Crystal & Space group & System & Functional & Remark & Result & observed \\
\hline
tetragonal Ga$_{3}$AlRh$_{6}$Fe$_{2}$ & I4mm & - & PBEsol & - & energy of mixing ΔE$_{mix}$ (reference states: FeRh$_{3}$Al$_{2}$ and FeRh$_{3}$Ga$_{2}$, both in space group P4/mmm) -0.238 meV atom⁻¹; Hill-averaged Poisson ratio 0.329; polycrystalline longitudinal sound velocity 5.707 km s⁻¹; transverse elastic wave velocity in the polycrystal 2.880 km s⁻¹; Debye temperature from elastic wave velocities 406.9 K & - \\
Tl3H2F & Immm & at 1.5 GPa & PBEsol & without LO-TO splitting & highest optical phonon frequency at Γ 608 1/cm & - \\
gallium mononitride (GaN) & - & +2.25% shear deformation between [1$\bar{1}$00] and [11$\bar{2}$0] & GFN1-xTB (tight binding) & - & elastic strain energy 1.136 meV atom⁻¹; shear stress component 1.247 GPa & - \\
tetragonal Ga$_{3}$InSb$_{4}$ & I$\bar{4}$2m & - & rSCAN & doubtful: it includes the strain energy of another functional's geometry & formation enthalpy -0.24 eV/atom & - \\
tetragonal GaInZrHf & P4mm & - & OFR2 & - & calculated energy gap 0.00 eV & - \\
delta-Al$_{3}$Pd$_{2}$ & P$\bar{3}$m1 & - & HSE06 & - & volume per atom 15.9 Å3/atom & - \\
BaTl2S4 & Cccm & - & HSE06 & - & calculated direct band gap 2.485 eV; directionally averaged hole effective mass (harmonic mean) 0.782 m₀ & - \\
InGa3N4 & Pmm2 & at 4 GPa & GFN1-xTB (tight binding) & - & volume per atom 13.3 Å3/atom & - \\
orthorhombic GaIn$_{2}$Sb$_{3}$ & Imm2 & - & vdW-DF3-opt2 & - & volume per atom 33.4 Å3/atom & - \\
orthorhombic GaInAlCo$_{4}$Ge & Pmm2 & - & r2SCAN+rVV10 & - & magnetic moment 0.30 μB per atom & - \\
GaTa$_{2}$C MAX phase & P6$_{3}$/mmc & - & HISS+SOC & - & volume per atom 14.0 Å3/atom & - \\
rhombohedral YLiSeTe & R3m & - & HSE06 & doubtful: it includes the strain energy of another functional's geometry & formation enthalpy -1.71 eV/atom & - \\
tetragonal SnInTlZnP$_{4}$ & I$\bar{4}$ & - & HSE06 & - & mass per unit volume 5.297 g/cc; mean nearest-neighbour distance 2.469 Å; unit-cell parameter a 5.810 Å; cell length c 11.65 Å; In–neighbour distance averaged over the 4 closest atoms 2.545 Å; Tl–neighbour distance averaged over the 4 closest atoms 2.589 Å & - \\
1T-TaS2 & P-3m1 & -1.2% biaxial strain in the (0001) plane & TM & - & density of states N(E) averaged over approximately E$_{F}$ ± 0.2 eV 0.471 states/eV per atom; Fermi velocity averaged over the Fermi surface 5.507 10⁵ m/s & - \\
trigonal Zn$_{2}$RbCsP$_{2}$ & P$\bar{3}$m1 & - & PBEsol & - & formation enthalpy -0.41 eV/atom & - \\
rhombohedral GeSb$_{3}$ & R$\bar{3}$m & - & LDA & doubtful: it includes the strain energy of another functional's geometry & ΔE$_{mix}$ vs. R$\bar{3}$m Sb and R$\bar{3}$m Ge 29.55 meV atom⁻¹ & - \\
rhombohedral elemental bismuth & - & uniaxial [1$\bar{1}$00] strain of -1.5% & r2SCAN+rVV10 & - & density of states N(E) averaged over approximately E$_{F}$ ± 0.2 eV 0.070 states/eV per atom; elastic strain energy 1.149 meV atom⁻¹; longitudinal stress in uniaxial tension (+) or compression (−) -0.709 GPa & - \\
Rb4AuI3 & Cmmm & at 6 GPa & HLE17 & - & calculated energy gap 4.07 eV & - \\
tetragonal Al$_{4}$CuAg & P4/mmm & in the AgCuGa$_{4}$ lattice & r²SCAN & - & density of states N(E) averaged over approximately E$_{F}$ ± 0.2 eV 0.233 states/eV per atom & - \\
tetragonal AuAg$_{2}$ & I4/mmm & +2% (001) biaxial strain & r²SCAN & - & strain component in the direction normal to (001) -3.265 % & - \\
orthorhombic NbLu$_{3}$O$_{7}$ & Cmcm & in the La$_{3}$NbO$_{7}$ lattice & HSE06 & - & calculated direct band gap 4.321 eV & unstrained NbLu3O7 (alloy, Fm-3m): band gap = 3.8 eV (absorption edge in optical transmission) \\
Ca4InGa5Si2 & Imm2 & - & HSE06 & - & volume per atom 23.5 Å3/atom & - \\
trigonal Al$_{2}$Pt$_{3}$PdZr$_{2}$ & P3m1 & - & MACE-MPA-0 (machine-learned potential) & - & G$_{Hill}$ 65.77 GPa; VRH Young's modulus 175.2 GPa; elastic tensor component C$_{11}$ 252.6 GPa; elastic tensor component C$_{12}$ 141.0 GPa; elastic tensor component C$_{13}$ 108.2 GPa; elastic tensor component C$_{33}$ 348.5 GPa & - \\
monoclinic Sn$_{3}$S$_{4}$Se$_{2}$ & C2/m & uniaxial [010] strain of -1.5% & rVV10 & - & calculated energy gap 0.51 eV & - \\